Computed values

BiTaO4 in Pnc2 | r²SCANh | theoretical Eg^dir 4.53 eV | theoretical density 9.22 g/cm3; vs experiment: BiTaO4 (P-1): band gap 2.77 eV (powder, UV-visible diffuse reflectance); BiTaO4 (phase not stated): density 9.149 g/cm³ (from XRD lattice parameters)